crystal; space group; case; measured; method; result
ordered In₀.₅Al₀.₅As₀.₅Sb₀.₅; Ima2, orthorhombic; chemically ordered, Ima2; -; PET-OMAD-S+D3(BJ) (machine-learned potential); volume per atom 28 Å³ per atom
rock-salt vanadium mononitride; -; in the unit cell of VO; "VN (Fm-3m): C12 = 135 GPa (film, line-focus acoustic microscopy), C44 = 133 GPa (film, line-focus acoustic microscopy); VN (cubic, Fm-3m): C11 = 537 GPa (epitaxial single-crystal film on MgO(001), 2.6 um thick, SAW velocity directional variation); unstrained VN (Fm-3m): shear modulus = 159 GPa (isotropic average); unstrained VN (cubic, Fm-3m): Young's modulus = 380 GPa (298 K)"; PBEsol; "DOS near EF (about ±0.2 eV) 0.841 states/eV per atom; Voigt–Reuss–Hill shear modulus 159.3 GPa; E_VRH 404.1 GPa; elastic stiffness coefficient c11 573.5 GPa; elastic stiffness coefficient c12 149.7 GPa; elastic stiffness coefficient c44 131.4 GPa"